DFT results

Q: What does PET-OMAD-S (machine-learned potential) give for Al5 Cu1 Ir1 Ti1 (space group P3m1) (biaxially strained by +1% in the (0001) plane)?
A: The elastic strain energy is 2.337 meV per atom and the mean in-plane normal stress in the tension-positive convention is 2.427 GPa.

Q: What does r²SCAN give for Al1 K1 S1 Se1 (space group P-1) (ordered, space group P-1, 43% unlike pairs)?
A: The effective mass of electrons is 0.31 m0.

Q: What does r²SCAN give for Ba1 Ge2 Te3 (space group P-3m1)?
A: The ΔEf is -0.59 eV/atom.

In the lab, C6H8N3O5Re (P-1) at ambient pressure shows a volume of 10.56 Å³/atom (292 K, diffraction).
Q: What does rVV10 give for C6H8N3O5Re (space group P-1) (at 6 GPa)?
A: The V/N is 8.4 Å³ per atom.

Q: What does optPBE-vdW give for Al1 Ir1 Zr1 (space group P-62m) (remark: doubtful: it includes the strain energy of another functional's geometry)?
A: The ΔEf is -0.96 eV/atom.

Q: What does r²SCAN give for Ge1 Ir3 (space group Pm-3m)?
A: The V/N is 14.3 Å³ per atom.

Q: What does GGA-PBEsol give for La2Pd4Sn3Si (space group P-4m2) (remark: without LO-TO splitting)?
A: The highest optical phonon frequency at Γ is 249 cm^-1.

Q: What does PET-OMat-S (machine-learned potential) give for As2 Sb1 Sc4 Se1 (space group P2/m) (biaxially strained by +1.2% in the (001) plane)?
A: The elastic strain energy is 2.398 meV per atom and the mean in-plane normal stress in the tension-positive convention is 1.475 GPa.

Q: What does GGA-PBEsol give for CuIn3P2Te2 (space group P-4m2)?
A: The calculated Eg is 0.00 eV.

Q: What does PET-MAD-S 1.6 (machine-learned potential) give for Al1 B4 N5 (space group I-4) (uniaxial strain ∥ [001]: -1.5%)?
A: The V/N is 6.6 Å³ per atom.

Q: What does rVV10 give for C7H8Te (space group P21) (remark: doubtful)?
A: The effective mass of electrons is 1.91 m0.

Task: estimate the MS1 result for tin(II) bromide (space group Pnma) (remark: doubtful).
Answer: hole eff. mass (directional harmonic avg.) 0.834 m0

Task: estimate the r²SCAN result for Ag1 Cu3 Mo2 Ta2 (space group P4mm).
Answer: V/N 15.2 Å³ per atom

Q: What does r²SCAN+SOC give for Ag1 Au1 Pd8 (space group P2/m) (cell parameters taken from Cu8AgAu)?
A: The electronic density of states near the Fermi level (within about 0.2 eV) is 1.315 states/eV per atom.

Task: estimate the GGA-PBEsol result for Ni4 S4 Sn1 (space group I-42m).
Answer: V/N 16.0 Å³ per atom

Q: What does DD-PBE0 give for C6H6N2OS2 (space group P2_1) (at 0.5 GPa)?
A: The calculated Eg is 3.70 eV.

Q: What does rVV10 give for C14H16Sb2S6 (space group P-1) (at 4 GPa)?
A: The V/N is 10.5 Å³ per atom.

Q: What does SG4 give for Cu1 H6 Ir1 Li2 (space group P-3m1)?
A: The V/N is 9.4 Å³ per atom.

Q: What does rev-vdW-DF2 give for O2 S1 Se1 Te2 (space group Pm) (biaxially strained by -2% in the (001) plane) (remark: doubtful: it relaxed to a cell whose proportions differ from the given one's by over 8%)?
A: The onset energy of strong light absorption (abs. coeff. 10/μm) is 1.902 eV, the R at 589 nm is 46.80 %, the refractive index at a wavelength of 589 nm is 5.091, the imaginary refractive index (589 nm) is 1.086, the refractive index at a wavelength of 193 nm is 1.054 and the imaginary refractive index (193 nm) is 1.542.

Q: What does LDA give for Al1 O1 Zr3 (space group Cmcm) (+1.5% (001) biaxial strain, out-of-plane dimension fixed)?
A: The electronic density of states near the Fermi level (within about 0.2 eV) is 0.592 states/eV per atom.

Task: estimate the HSE result for Cs1 Sc1 Se2 (space group C2/c) (remark: doubtful: it includes the strain energy of another functional's geometry).
Answer: ΔEf -1.70 eV/atom

Task: estimate the r²SCAN+SOC result for ordered LuAs0.125P0.375Sb0.5 (space group I4/mmm).
Answer: ΔEf -1.39 eV/atom

Q: What does r²SCAN give for Sc4Ni6SiGe (space group P-3m1)?
A: The electronic density of states near the Fermi level (within about 0.4 eV) is 0.562 states/eV per atom.

Q: What does GGA-PBEsol give for CoFe3Ni4 (space group P4/mmm) (+1.5% shear strain between [100] and [001])?
A: The magnetic moment per atom is 1.47 μ_B/atom.

Task: estimate the rev-vdW-DF2 result for Se2 Te2 V1 W1 (space group P-6m2).
Answer: ΔEf -0.39 eV/atom

Task: estimate the TM result for Ag1 Mg1 Rb1 Te2 (space group I-4m2).
Answer: effective mass of electrons 0.18 m0

Q: What does HSE give for manganese(III) sulfide (space group R-3c) (biaxially strained by -1.5% in the (0001) plane)?
A: The calculated Eg is 0.00 eV.

Q: What does r²SCAN+D3(BJ) give for C6 N6 O3 (space group P2_1) (at 2 GPa)?
A: The V/N is 11.4 Å³ per atom.

Task: estimate the r²SCAN result for Ga1 S4 V2 (space group Fd-3m) (remark: not the ground state).
Answer: V/N 18.4 Å³ per atom

Q: What does PBEsol+D3 give for La1 Rb1 Se2 (space group R-3m)?
A: The elastic tensor component C13 is 23.67 GPa, the elastic tensor component C33 is 59.81 GPa, the elastic tensor component C44 is 23.27 GPa, the Poisson's ratio (Voigt–Reuss–Hill average) is 0.260, the longitudinal wave speed cL in a polycrystal is 3.658 km s⁻¹ and the vt (polycrystal) is 2.082 km s⁻¹.

Q: What does MACE-MPA-0 (machine-learned potential) give for Mg2 O3 Zn1 (space group I4/mmm)?
A: The V/N is 9.8 Å³ per atom.

Q: What does HSE give for Mo15 Ta1 (space group Pm-3m) (+1.5% (001) biaxial strain, out-of-plane dimension fixed)?
A: The calculated Eg is 0.00 eV.